Computed values

HSEsol predicts that Mg₄ZnSe₅ [#36] has an electronic permittivity of 4.60, a lowest optical vibration at Γ of 32 cm⁻¹ and a highest vibration at Γ, with the longitudinal shift of 345 cm⁻¹.

r2SCANh predicts that CsTlO₂ [#194] has an electronic permittivity of 4.82, a lowest optical vibration at Γ of 34 cm⁻¹ and a highest vibration at Γ, with the longitudinal shift of 428 cm⁻¹.

HSE06 gives BiAsO4 [P21/c] an electronic permittivity of 4.21, a lowest optical vibration at Γ of 50 cm⁻¹ and a highest vibration at Γ, with the longitudinal shift of 926 cm⁻¹.

r2SCAN0 predicts that Na₂SnF₆ [#136] has an electronic permittivity of 1.82, a lowest optical vibration at Γ of 39 cm⁻¹ and a highest vibration at Γ, with the longitudinal shift of 629 cm⁻¹.

r2SCAN0 predicts that CaB₂O₄(I) has an electronic permittivity of 2.58, a lowest optical vibration at Γ of 77 cm⁻¹ and a highest vibration at Γ, with the longitudinal shift of 1654 cm⁻¹.

HSE06 gives ZrMo2O8 [C2/c] an electronic permittivity of 4.16, a lowest optical vibration at Γ of 66 cm⁻¹ and a highest vibration at Γ, with the longitudinal shift of 1073 cm⁻¹.

HSE06, on the structure from r2SCAN predicts that CaMnO₂ [#166] has an electronic permittivity of 3.86.

HSE06, on the structure from r2SCAN+U predicts that CdNiP2O7 [C2] has an electronic permittivity of 3.02.

HSE06, on the structure from r2SCAN predicts that Mg₃IrO₆ [#148] has an electronic permittivity of 5.09.

HSEsol predicts that K₂CuAs [#63] has an electronic permittivity of 5.61, a lowest optical vibration at Γ of 68 cm⁻¹ and a highest vibration at Γ, with the longitudinal shift of 291 cm⁻¹.

HSE06 predicts that α-quartz GeO2 [P3121] has an electronic permittivity of 2.75, a lowest optical vibration at Γ of 118 cm⁻¹ and a highest vibration at Γ, with the longitudinal shift of 986 cm⁻¹. In experiments on GeO2 (P42/mnm), the electronic permittivity is 4.4 (along c).

r2SCANh gives Ho2Sn2O7 [Fd-3m] an electronic permittivity of 3.84, a lowest optical vibration at Γ of 60 cm⁻¹ and a highest vibration at Γ, with the longitudinal shift of 771 cm⁻¹.

r2SCAN gives Pt4SeS3 [I-42m] an electronic permittivity of 13.26, a lowest optical vibration of 79 cm⁻¹, a highest vibration at Γ, with the longitudinal shift of 443 cm⁻¹, a largest principal refractive index of 4.16 and a mean Born charge of Pt of -0.63 e.

HSEsol predicts that Mg₅Te₄S [#119] has an electronic permittivity of 4.87, a lowest optical vibration at Γ of 40 cm⁻¹ and a highest vibration at Γ, with the longitudinal shift of 337 cm⁻¹.

HSE06 predicts that LN-type ZnSnO₃ has an electronic permittivity of 4.03, a lowest optical vibration at Γ of 109 cm⁻¹ and a highest vibration at Γ, with the longitudinal shift of 718 cm⁻¹.

HSE06 predicts that CdAlSbTe [Pmn21] has an electronic permittivity of 8.55, a lowest optical vibration at Γ of 36 cm⁻¹ and a highest vibration at Γ, with the longitudinal shift of 330 cm⁻¹.

r2SCANh gives Y2O2(O2) [C2/m] an electronic permittivity of 3.70, a lowest optical vibration at Γ of 140 cm⁻¹ and a highest vibration at Γ, with the longitudinal shift of 946 cm⁻¹.

HSE06, on the structure from r2SCAN gives K2VTe3O12 [R-3m] an electronic permittivity of 3.71.

r2SCANh gives Al2GeO5 [Cmcm] an electronic permittivity of 3.09, a lowest optical vibration at Γ of 164 cm⁻¹ and a highest vibration at Γ, with the longitudinal shift of 968 cm⁻¹.

r2SCAN gives CsGaS2-mC16 [C2/c] an electronic permittivity of 3.53, a lowest optical vibration at Γ of 34 cm⁻¹, a highest vibration at Γ, with the longitudinal shift of 389 cm⁻¹ and a mean frequency of the polar vibrations of 67 cm⁻¹.

HSE06, on the structure from r2SCAN predicts that vaterite-type GdBO₃ [#15] has an electronic permittivity of 3.32.

r2SCAN gives Na₂Zr(OH)₆ [#147] an electronic permittivity of 2.65.

r2SCANh gives KTiTaO₅ [#62] an electronic permittivity of 3.76, a lowest optical vibration at Γ of 30 cm⁻¹ and a highest vibration at Γ, with the longitudinal shift of 982 cm⁻¹.

r2SCAN predicts that NaNO₂ [#44] has an electronic permittivity of 2.19, a lowest optical vibration at Γ of 138 cm⁻¹, a highest vibration at Γ, with the longitudinal shift of 1385 cm⁻¹ and a mean frequency of the polar vibrations of 198 cm⁻¹.

HSE06, on the structure from r2SCAN predicts that B-type Gd₂Si₂O₇ has an electronic permittivity of 3.25.

HSE06, on the structure from r2SCAN+U gives NaGdTi₂O₆ [#31] an electronic permittivity of 5.09.

r2SCANh predicts that Ag₂CdSiSe₄ [#121] has an electronic permittivity of 6.54, a lowest optical vibration at Γ of 30 cm⁻¹ and a highest vibration at Γ, with the longitudinal shift of 432 cm⁻¹.

r2SCANh gives orthorhombic LuGaO₃ an electronic permittivity of 4.03, a lowest optical vibration at Γ of 80 cm⁻¹ and a highest vibration at Γ, with the longitudinal shift of 690 cm⁻¹.

PBEsol+U, on the structure from r2SCAN+U gives SrBiMnFeO6 [R3] an electronic permittivity of 9.52.

r2SCAN gives SrHfGeO5 [C2/c] an electronic permittivity of 3.51, a lowest optical vibration at Γ of 54 cm⁻¹, a highest vibration at Γ, with the longitudinal shift of 867 cm⁻¹, a lowest polar vibration of 54 cm⁻¹ and a static birefringence of 1.349.

HSE06, on the structure from r2SCAN+U predicts that monoclinic FeAsO₄ has an electronic permittivity of 3.72.

HSE06 predicts that CaFe2O4-type SrY₂O₄ has an electronic permittivity of 3.67, a lowest optical vibration at Γ of 68 cm⁻¹ and a highest vibration at Γ, with the longitudinal shift of 635 cm⁻¹.